With PBE, we obtain for ordered MoSe0.25Te1.75 (space group P3m1) (+1.5% biaxial strain in the (0001) plane) (remark: doubtful: the gap is so narrow that the bands may be inverted) a harmonic average of the effective mass of holes over crystal directions of 1.215 m0.
With PBE, we obtain for a two-dimensional crystal of ordered YCI0.5Br0.5 (remark: doubtful) a work function of 4.55 eV.
Calculations on ScBi2FeO6 (space group R3) (-2% biaxial strain in the (0001) plane) with PBEsol+U (remark: doubtful) yield a CBM effective mass of 2.37 m0.
Calculations on HgCd5Te6 (space group C2/m) with PET-MAD-S 1.6 (machine-learned potential) yield a ΔE_f of -0.37 eV per atom.
When unstrained Si3N4 (amorphous) is measured, the band gap is 5.0 eV (approximate value). Calculations on beta-Si3N4 (space group P63/m) (+4.5% shear strain between [0001] and [11-20]) with HSE06@PBE yield a computed bandgap of 5.72 eV.
With PET-MAD-S 1.6 (machine-learned potential), we obtain for SnSi5 (space group P3m1) (+1% biaxial strain in the (0001) plane) a mean atomic volume of 22.7 Å³ per atom.
With SevenNet-l3i5 (machine-learned potential), we obtain for GeSi5C6 (space group P3m1) (-4.5% biaxial strain in the (0001) plane, other dimensions held) a strain-induced change in total energy of 80.58 meV per atom and a mean in-plane normal stress in the tension-positive convention of -29.11 GPa.
When unstrained SnO2 (P42/mnm) is measured, the volume is 11.91 Å³/atom (diffraction). Calculations on rutile tin(IV) oxide (space group P42/mnm) (-0.8% uniaxial strain along [001]) with PBEsol yield a mean atomic volume of 12.1 Å³ per atom.
Calculations on rutile germanium(IV) oxide (space group P42/mnm) (-0.5% biaxial strain in the (001) plane) with AM05 yield a strain-induced change in total energy of 0.505 meV per atom and a mean in-plane normal stress in the tension-positive convention of -1.648 GPa.
Calculations on Ga2ScN3 (space group P3m1) with PET-OMAD-S (machine-learned potential) yield a ΔE_f of -0.93 eV per atom.
Calculations on Bi3SbSe3Te3 (space group Pm) with PBE+rVV10L yield a CBM effective mass of 0.11 m0.
Calculations on FeRuBi2O6 (space group P4/mmm) (at 8 GPa) with vdW-DF-C09 yield an electronic density of states near the Fermi level (within about 0.2 eV) of 0.674 states/eV per atom, a spin polarization near the Fermi level of -35.53 % and a maximum atom-resolved spin moment of 2.748 μ_B.
With PBE, we obtain for yttrium nickel borocarbide (space group I4/mmm) (-2% uniaxial strain along [001]) a mean atomic volume of 10.8 Å³ per atom.
Calculations on WTi4C5 (space group R-3m) (+1% uniaxial strain along [0001]) with PBE yield an electronic density of states near the Fermi level (within about 0.2 eV) of 0.231 states/eV per atom.
As measured, Co3Sn2S2 (R-3m) has a volume of 15.54 Å³/atom (diffraction). With PBEsol, we obtain for Co3Sn2S2 (space group R-3m) (no spin) a mean atomic volume of 15.0 Å³ per atom.
With WC, we obtain for a two-dimensional crystal of titanium(IV) telluride an electronic density of states near the Fermi level (within about 0.2 eV) of 0.482 states/eV per atom.